1. tetragonal scheelite BiVO4 (I41/a), on the r2SCAN structure: DD-RSH-CAM with spin-orbit coupling calculated electronic band gap 3.71 eV
2. terbium scandate (Pnma, no. 62), geometry: r2SCAN: HSE06 hybrid DFT (remark: 4f levels left out) calculated direct band gap 6.34 eV; vs observed: TbScO3 (Pnma): optical gap 5.61 eV (extrapolated as a direct edge, at an unstated temperature, by spectroscopic ellipsometry, on a film)
3. B2 RhGa (Pm3̄m, no. 221): r2SCAN-L formation energy per atom -0.65 eV atom⁻¹; vs observed: formation enthalpy -146.4 kJ/mol, or -0.7587 eV/atom (powder, high-temperature direct synthesis calorimetry)
4. La₃LuSe₆ (Pnnm, no. 58), at the r2SCAN+rVV10 geometry: B3LYP calculated electronic band gap 1.54 eV; vs observed: band gap 1.26 eV (powder, diffuse reflectance)